Volume: calculated and measured

Sr-fresnoite (Sr2TiSi2O8)
- measured: 13.38 Å³/atom (293 K, diffraction)
- calculated, DFT (PBE): 14.24 Å³/atom
- calculated, r2SCAN meta-GGA: 13.66 Å³/atom
- calculated, HSE06 hybrid DFT: 13.75 Å³/atom

Hf5Rh2In4 (Pbam)
- measured: 19.88 Å³/atom (diffraction)
- calculated, r2SCAN meta-GGA: 20.06 Å³/atom

KBaVO4 (Pnma)
- measured: 16.99 Å³/atom (diffraction)
- measured: 17.08 Å³/atom (diffraction)
- calculated, r2SCAN meta-GGA: 16.98 Å³/atom
- calculated, PBE0: 17.13 Å³/atom
- calculated, r2SCAN+rVV10: 16.63 Å³/atom

C18H12Br2O2 (P21)
- measured: 10.96 Å³/atom (120 K, diffraction)
- calculated, r2SCAN+rVV10: 10.52 Å³/atom

Sm3GaO6 (Cmc21)
- measured: 14.28 Å³/atom (diffraction)
- calculated, r2SCAN+rVV10: 14.11 Å³/atom
- calculated, HSE06 hybrid DFT: 14.23 Å³/atom
- calculated, r2SCAN meta-GGA: 14.25 Å³/atom

NaBeB3O6 (Pna21)
- measured: 10.85 Å³/atom (293 K, diffraction)
- calculated, r2SCAN meta-GGA: 10.77 Å³/atom

BaZn2(AsO4)2 (P21/c)
- measured: 15.90 Å³/atom (diffraction)
- calculated, HSE06 hybrid DFT: 16.22 Å³/atom
- calculated, r2SCAN meta-GGA: 16.01 Å³/atom

Rb2Pd(NO2)2Cl2 (Cmce)
- measured: 20.71 Å³/atom (diffraction)
- calculated, DFT (PBEsol): 20.08 Å³/atom
- calculated, PET-OMat-S (machine-learned potential): 21.95 Å³/atom
- calculated, r2SCAN meta-GGA: 20.44 Å³/atom

Ca2PbAlF9 (P-1)
- measured: 13.34 Å³/atom (diffraction)
- calculated, r2SCAN+rVV10: 12.95 Å³/atom
- calculated, r2SCAN meta-GGA: 13.19 Å³/atom

SrPbSiO4 (P212121)
- measured: 14.49 Å³/atom (293 K, diffraction)
- calculated, r2SCAN meta-GGA: 14.66 Å³/atom

C4H5N9Zn (P21/c)
- measured: 11.71 Å³/atom (296 K, diffraction)
- calculated, r2SCAN+rVV10: 10.84 Å³/atom

C6H12N2O5S (P-1)
- measured: 8.58 Å³/atom (100 K, diffraction)
- calculated, r2SCAN+rVV10: 8.21 Å³/atom

BC18OF15 (P-1)
- measured: 12.62 Å³/atom (173 K, diffraction)
- calculated, r2SCAN+rVV10: 11.55 Å³/atom

zircon-type CeVO4
- measured: 14.62 Å³/atom (diffraction)
- measured: 14.83 Å³/atom (diffraction)
- calculated, PBE0: 14.77 Å³/atom
- calculated, HSE06 hybrid DFT: 14.77 Å³/atom
- calculated, DFT (PBEsol): 14.06 Å³/atom

Fe(C4H4N8)(SCN)2·2H2O (P-1)
- measured: 11.85 Å³/atom (173 K, diffraction)
- calculated, r2SCAN+rVV10: 10.93 Å³/atom

GaC3NH12 (R3m)
- measured: 9.78 Å³/atom (150 K, diffraction)
- calculated, vdW-DF2: 9.728 Å³/atom
- calculated, SevenNet-0+D3(BJ) (machine-learned potential): 9.16 Å³/atom
- calculated, DFT-LDA: 8.188 Å³/atom